Calculated properties

B2 PtMn (Pm-3m)
functional: PBEsol
remark: not the ground state
net magnetic moment: 2.19 μB/atom

M'-YTaO4
functional: PBEsol
volume: 12.1 Å³/atom
measured: volume = 12.25 Å³/atom (diffraction)

defect chalcopyrite ZnGa2S4, -0.5% strain applied along the [100] axis
functional: PET-OMAD-S (machine-learned potential)
energy relative to the unstrained cell: 0.074 meV/atom
uniaxial stress, positive in tension: -0.237 GPa

Cd1 Ge2 O7 Sn1 (C2)
functional: MACE-MPA-0+D3(BJ) (machine-learned potential)
formation energy: -1.78 eV/atom

Cd6 S3 Se2 Te1 (P31m), -1.5% strain applied along the [1-100] axis
functional: PBE0@PBE
computed smallest direct gap: 1.956 eV

B2 TaRu (Pm-3m)
functional: PET-OMat-S (machine-learned potential)
remark: doubtful: the cell is unstable against strain in DFT
elastic constant C11: 218.1 GPa
elastic constant C12: 262.6 GPa
elastic constant C44: 59.56 GPa

bridgmanite (MgSiO3) (Pnma), +1.5% strain applied along the [100] axis
functional: PBEsol
hole mass (harmonic mean over directions): 1.404 m_e
energy relative to the unstrained cell: 2.402 meV/atom
uniaxial stress, positive in tension: 6.601 GPa

4H-ZnS (P63mc), input structure: variant 1 in space group P63mc
functional: PBE0
computed band gap: 4.21 eV
measured: band gap = 3.85 eV (4H)